We ran HSE06 on MoN [Pm-3m] and found that its mean atomic volume is 11.2 Å^3/atom. Experiment gives MoN (P63mc) a volume of 10.01 Å³/atom (diffraction).